Calculated properties

SrI2 (R-3m) was studied in HSE06+D3, where its calculated widest gap near the Fermi level equals 4.798 eV and its calculated gap between filled and empty levels equals 4.798 eV. ordered W$_{0.25}$Mo$_{0.75}$S$_{1.5}$Te$_{0.5}$ (Pm, #6) was studied in GW (G0W0@r²SCAN), where its calculated widest gap near the Fermi level equals 1.238 eV and its calculated gap between filled and empty levels equals 1.238 eV. The neutral lithium vacancy (VLi) in Bi$_2$LaLi$_2$Na (C2/m, #12) (cell size N$_{atoms}$ = 24) was studied in HSE06, where its calculated widest gap near the Fermi level equals 0.451 eV and its calculated gap between filled and empty levels equals 0.000 eV. Within PBEsol, a sodium substitutional on lithium (NaLi) in AlLiPdZr (F$\bar{4}$3m, #216) (1-in-8 replacement) is found to have a calculated widest gap near the Fermi level of 0.840 eV and a calculated gap between filled and empty levels of 0.840 eV. Within HSE06, Mn2GeI6 (P-31m) (remark: not the ground state) is found to have a calculated widest gap near the Fermi level of 3.232 eV, a calculated gap between filled and empty levels of 3.232 eV and a largest spin moment on one atom of 4.693 μB. Cl substituting for Br (5-fold site) in Li2MnBr4 (Cmmm) (1 in 16) was studied in r²SCAN+rVV10, where its calculated widest gap near the Fermi level equals 2.792 eV and its calculated gap between filled and empty levels equals 2.792 eV. In the lab, ZrSiO4 (I41/amd) shows a band gap of 6.5 eV (body-centred tetragonal, approximate). zircon-type ZrSiO$_4$ was studied in PBEsol0, where its calculated widest gap near the Fermi level equals 7.154 eV and its calculated gap between filled and empty levels equals 7.154 eV. Within HSE06+D3, TiN3Cl3 (P-1) is found to have a calculated widest gap near the Fermi level of 3.688 eV and a calculated gap between filled and empty levels of 3.688 eV. Within PBEsol0, a rubidium substitutional on barium (RbBa) in Ba$_2$O$_7$Si$_2$Zn (C2/c, #15) (25% Rb doping) (remark: doubtful: the cell isn't fully relaxed) is found to have a calculated widest gap near the Fermi level of 4.818 eV, a calculated gap between filled and empty levels of 1.675 eV, a net spin moment of the cell of 1 μB and a largest spin moment on one atom of 0.497 μB. Experimentally, undoped ZnCN2 (I-42d) has a band gap of 4.32 eV (indirect gap). Within RS-DDH, Se substituting for N in ZnCN2 (C2) (1 in 16) is found to have a calculated widest gap near the Fermi level of 3.198 eV, a calculated gap between filled and empty levels of 3.198 eV, a net spin moment of the cell of 1 μB and a largest spin moment on one atom of 0.162 μB. Neutral calcium on the tin site (CaSn) in CaK$_2$O$_4$Sn (P2/m, #10) (cell size N$_{atoms}$ = 32) was studied in r2SCAN, where its calculated widest gap near the Fermi level equals 3.084 eV and its calculated gap between filled and empty levels equals 0.000 eV. Within r2SCAN, the neutral barium vacancy (VBa) in Ba$_2$IP (R$\bar{3}$m, #166) (cell size N$_{atoms}$ = 28) is found to have a calculated widest gap near the Fermi level of 1.239 eV and a calculated gap between filled and empty levels of 0.389 eV. A neutral native selenium interstitial ($\mathrm{Se_{i}}$) in ordered GaTe$_{0.125}$Se$_{0.625}$S$_{0.25}$ (P3m1, #156) (cell size N$_{atoms}$ = 48) was studied in HSE06+D3(BJ), where its calculated widest gap near the Fermi level equals 1.431 eV and its calculated gap between filled and empty levels equals 1.431 eV. As measured, undoped CuO2Y (phase not stated) has an optical gap of 3.5 eV. Within r2SCAN, a silicon substitutional on copper (SiCu) in 2H-CuO$_2$Y (P6$_3$/mmc, #194) (25% Si doping) is found to have a calculated widest gap near the Fermi level of 0.461 eV and a calculated gap between filled and empty levels of 0.000 eV. Experimentally, CuO2Sc (R-3m) has an optical gap of 3.88 eV (3-layer polytype, powder, UV-vis absorption spectra). Within optPBE-vdW, rhombohedral CuO$_2$Sc is found to have a calculated widest gap near the Fermi level of 2.335 eV and a calculated gap between filled and empty levels of 2.335 eV. In the lab, Cu2HgSe4Sn (I-42m) shows a band gap of 0.17 eV (stannite, 300 K, direct). Within MN15, stannite Cu$_2$HgSe$_4$Sn is found to have a calculated widest gap near the Fermi level of 1.067 eV and a calculated gap between filled and empty levels of 1.067 eV. A germanium substitutional on aluminum (GeAl) in AlGaHgTe$_4$ (I$\bar{4}$, #82) (1-in-5 replacement) was studied in HSE06, where its calculated widest gap near the Fermi level equals 0.771 eV, its net spin moment of the cell equals 1 μB and its largest spin moment on one atom equals 0.128 μB. Within HSE06, a tellurium substitutional on antimony (TeSb) in ordered KLi$_2$As$_{0.5}$Sb$_{0.5}$ (Pmm2, #25) (1-in-4 replacement) is found to have a calculated widest gap near the Fermi level of 1.151 eV and a calculated gap between filled and empty levels of 0.000 eV. Cd4ZnSTe4 (R3m) was studied in HSE06, where its calculated widest gap near the Fermi level equals 1.171 eV and its calculated gap between filled and empty levels equals 1.171 eV. ordered K$_{0.4}$Li$_{0.6}$I (C2/m, #12) was studied in rMS-RPBEl, where its calculated widest gap near the Fermi level equals 4.844 eV and its calculated gap between filled and empty levels equals 4.844 eV. Within HSE06, the neutral zinc vacancy (VZn) (site 1 of 2) in Mg$_3$O$_7$Zn$_4$ (C2/m, #12) (cell size N$_{atoms}$ = 42) is found to have a calculated widest gap near the Fermi level of 3.638 eV, a calculated gap between filled and empty levels of 0.304 eV, a net spin moment of the cell of 2 μB and a largest spin moment on one atom of 0.369 μB. Mo substituting for W in ScInW2O8 (P-3m1) (25% Mo) was studied in CAM-B3LYP+SOC, where its calculated widest gap near the Fermi level equals 7.712 eV and its calculated gap between filled and empty levels equals 7.712 eV. Within PBEsol, the neutral oxygen vacancy (VO) (3-fold site) in calcium hafnate (Imma, #74) (cell size N$_{atoms}$ = 30) is found to have a calculated widest gap near the Fermi level of 2.813 eV and a calculated gap between filled and empty levels of 0.629 eV. The neutral chlorine vacancy (VCl) (site 1 of 2) in Cl$_6$In$_2$KLa (R3, #146) (cell size N$_{atoms}$ = 30) was studied in r2SCAN, where its calculated widest gap near the Fermi level equals 2.182 eV and its calculated gap between filled and empty levels equals 0.928 eV.